crystal & symmetry & system & theory & result & experiment \\
\hline
Al4 Co2 Ni1 Pt1 & P4/mmm & - & PBE & lattice constant a 2.834 angstrom; unit-cell edge length c 12.45 angstrom; D$_{calc}$ 7.964 g/cm³; nearest-neighbor distance averaged over all atoms 2.509 angstrom; average distance between Pt and its 14 nearest neighbours 2.819 angstrom & - \\
D03 Mg$_3$La & - & - & PBEsol & lattice constant a 7.426 angstrom; D$_{calc}$ 3.436 g/cm³; nearest-neighbor distance averaged over all atoms 3.215 angstrom; shortest interatomic contact 3.215 angstrom & a = 7.509 Å (BiF3 type) \\
cubic Laves phase ThIr$_2$ & - & - & r²SCAN & lattice constant a 7.674 angstrom & a = 7.661 Å (diffraction) \\
CuPt-ordered In$_{0.5}$Al$_{0.5}$P & R3m & - & PBEsol & lattice constant a 4.010 angstrom; unit-cell edge length c 19.66 angstrom; D$_{calc}$ 3.708 g/cm³; nearest-neighbor distance averaged over all atoms 2.408 angstrom; shortest interatomic contact 2.355 angstrom & - \\
Pt2 Sn3 & P6$_3$/mmc & - & PBEsol & lattice constant a 4.354 angstrom; unit-cell edge length c 13.01 angstrom; D$_{calc}$ 11.61 g/cm³; nearest-neighbor distance averaged over all atoms 2.722 angstrom; shortest interatomic contact 2.685 angstrom & a = 4.33, c = 12.97 Å \\
CdHgS2 & P3m1 & As substituting for S (next to 1 Cd and 3 Hg), 1 in 18 & PBE & lattice constant a 4.222 angstrom; unit-cell edge length c 6.925 angstrom; avg. dopant–NN distance (4 neighbors) 2.595 angstrom; change in average atomic volume 0.585 % & - \\
ordered Ba$_{0.5}$Sr$_{0.5}$TiO$_3$ & Cm & iron dopant on a titanium site (Fe$_{\mathrm{Ti}}$) (site 1 of 2), sublattice concentration 1/6 & PBEsol & lattice constant a 5.539 angstrom; lattice parameter b 5.539 angstrom; unit-cell edge length c 7.846 angstrom; avg. dopant–NN distance (6 neighbors) 1.906 angstrom; change in average atomic volume -2.331 % & - \\
Au1 Cu1 Ni4 Sn2 & R$\bar{3}$m & - & PBEsol & lattice constant a 4.233 angstrom; unit-cell edge length c 20.93 angstrom & - \\
Zr2Ga & I4/mcm & Ge substituting for Ga, 12.5% Ge & r²SCAN & lattice constant a 6.699 angstrom; unit-cell edge length c 5.430 angstrom; avg. dopant–NN distance (10 neighbors) 2.842 angstrom; change in average atomic volume -0.195 % & - \\
InAlS3 & R32 & Ge substituting for Al, 1 in 6 & PBEsol & lattice constant a 6.338 angstrom; unit-cell edge length c 16.97 angstrom; avg. dopant–NN distance (6 neighbors) 2.537 angstrom; change in average atomic volume 1.259 % & - \\
ordered HfTe$_{0.5}$Se$_{1.5}$ & P$\bar{3}$m1 & niobium dopant on a hafnium site (Nb$_{\mathrm{Hf}}$) (next to 4 Se and 2 Te), doped with 25% niobium & r2SCAN+D3(BJ) & lattice constant a 7.449 angstrom; unit-cell edge length c 6.418 angstrom; avg. dopant–NN distance (6 neighbors) 2.690 angstrom; change in average atomic volume -3.926 % & - \\
As2 Se3 & C2/m & - & r2SCAN+D3(BJ) & lattice constant a 13.62 angstrom; lattice parameter b 3.730 angstrom; unit-cell edge length c 9.472 angstrom; D$_{calc}$ 5.357 g/cm³; nearest-neighbor distance averaged over all atoms 2.483 angstrom; conventional unit cell angle β 94.91 degrees & a = 13.37, b = 3.73, c = 9.31 Å (powder, diffraction, on the paper's own axes); As2 Se3 (amorphous): density 4.6 g/cm³ \\
O1 Se1 Th1 & P4/nmm & - & r²SCAN & lattice constant a 4.039 angstrom; unit-cell edge length c 7.068 angstrom & a = 4.038, c = 7.03 Å (diffraction) \\
Nb1 O4 Y1 & P2$_1$ & - & LDA & lattice constant a 5.110 angstrom; lattice parameter b 5.146 angstrom; unit-cell edge length c 5.272 angstrom & - \\
GaAl4As3Sb2 & R3m & - & PBEsol & lattice constant a 4.153 angstrom; unit-cell edge length c 50.97 angstrom; D$_{calc}$ 4.227 g/cm³; nearest-neighbor distance averaged over all atoms 2.510 angstrom; shortest interatomic contact 2.462 angstrom & - \\
orthorhombic PtSi & Pnma & - & LDA & lattice constant a 5.570 angstrom; lattice parameter b 3.599 angstrom; unit-cell edge length c 5.891 angstrom & a = 5.61, b = 3.6, c = 5.95 Å (powder, X-ray diffraction, on the paper's own axes) \\